[WC] cubic ordered Ga0.75Al0.25N (P-43m, cubic), (001)-plane biaxial strain: +1.6%: calculated band gap = 2.23 eV; vs experiment: Ga0.75Al0.25N (alloy): optical gap = 4.2 eV (film, nanostructure, 10 K, approximate absorption edge, waveguide layer in GaN quantum dot heterostructure, photoluminescence excitation)
[LDA] tetragonal Mg3BN3 (magnesium boron nitride) (P4/mmm, tetragonal), ε_biax = -3% in the (001) plane, all other strains zero: calculated band gap = 0.40 eV
[DD-r2SCANH] YGaF6 (Fm-3m): calculated band gap = 13.13 eV
[PBEsol] orthorhombic LiBaSrCuO4 (Pmmm, orthorhombic) (remark: doubtful: two programs disagree under PBEsol): calculated band gap = 0.34 eV
[HSE06] orthorhombic ordered Hf0.5Zr0.5Al (Amm2, orthorhombic): calculated band gap = 0.00 eV
[r2SCAN] orthorhombic V3Nb3Pt2 (Pmm2, orthorhombic), lattice fixed to that of Ta3Nb3Pt2: calculated band gap = 0.00 eV
[B1WC] tetragonal ordered GaP0.4As0.6 (I-4m2, tetragonal): calculated band gap = 1.76 eV; vs experiment: GaP0.4As0.6 (alloy, F-43m): band gap = 1.91 eV (300 K)
[LDA] cubic LiTaIrIn (F-43m, cubic), lattice fixed to that of LiTaIrAl: calculated band gap = 0.88 eV
[DD-PBE0] tetragonal Zr2Pt2GaSb (I-42d, tetragonal), +2.4% strain applied along the [110] axis: calculated band gap = 1.19 eV
[PBE0+SOC] orthorhombic Ca3SnF2 (Cmcm, orthorhombic): calculated band gap = 2.04 eV
[HSE06] orthorhombic Na2HgSiS2Se2 (Fmm2, orthorhombic): calculated band gap = 1.71 eV
[DD-r2SCANH] orthorhombic Au3NbSe2Te2 (Cmm2, orthorhombic): calculated band gap = 1.50 eV